When NaCaAsO₄ (#82) is calculated with DFT-PBEsol, the mean atomic volume is 17.7 A^3/atom. When NaCaAsO4 (Pnma) is measured, the volume is 14.32 Å³/atom (173 K, diffraction).

We ran r2SCAN+SOC on YLaAgCu (#216) and found that its mean atomic volume is 24.4 A^3/atom.

When Ta₄Mo (#166) is calculated with SevenNet-l3i5 (machine-learned potential), the mean atomic volume is 17.8 A^3/atom.

When HfZrTa2Ge2 (I4mm) (-1% uniaxial strain along [110]) is calculated with DFT (r2SCAN), the mean atomic volume is 18.3 A^3/atom.

We ran hybrid DFT (HSE06) on Ruddlesden-Popper Ba₂SnO₄ (under uniaxial strain of -0.5% in the [001] direction) and found that its mean atomic volume is 16.3 A^3/atom. When unstrained Ba2SnO4 (I4/mmm) is measured, the volume is 16.17 Å³/atom (diffraction).

We ran DFT-PBEsol on CaSe₂ (#140) and found that its mean atomic volume is 23.6 A^3/atom.

When Li₂CdSnS₄ (#121) is calculated with DFT-PBEsol, the mean atomic volume is 22.2 A^3/atom. Experimentally, Li2CdSnS4 (Pmn21) has a volume of 22.48 Å³/atom (296 K, diffraction).

When Cd2ZnSSe2 (P3m1) is calculated with PBEsol+D3(BJ), the mean atomic volume is 24.8 A^3/atom.

We ran DFT (r2SCAN) on CaTaIr2Al (I-4m2) and found that its mean atomic volume is 19.2 A^3/atom.

We ran DFT (r2SCAN) on AuNiSb₂ (#164) and found that its mean atomic volume is 20.4 A^3/atom.

When In₅Ga₂P₅As₂ (#160) (under 3 GPa pressure) is calculated with DFT (r2SCAN), the mean atomic volume is 23.9 A^3/atom.

We ran hybrid DFT (HSE06) on CuNiGe3O8 (Cm) and found that its mean atomic volume is 10.3 A^3/atom.